willemite-type Zn<sub>2</sub>GeO<sub>4</sub> by rev-vdW-DF2 -> volume 13.6 Å³ per atom; vs expt.: volume 13.41 Å³/atom (diffraction)
RhSn<sub>2</sub> (space group I4/mcm, no. 140) by MACE-MPA-0 (a learned potential that was trained on PBE), at its own relaxed structure and not DFT's -> volume 20.1 Å³ per atom; vs expt.: volume 19.37 Å³/atom (diffraction)
BiMn2O5 (space group Pbam) by vdW-DF3-opt2 -> volume 11.5 Å³ per atom; vs expt.: volume 11.59 Å³/atom (diffraction)
hedenbergite (CaFeSi<sub>2</sub>O<sub>6</sub>) by PBE+D3 -> volume 11.2 Å³ per atom; vs expt.: volume 11.27 Å³/atom (298 K, diffraction)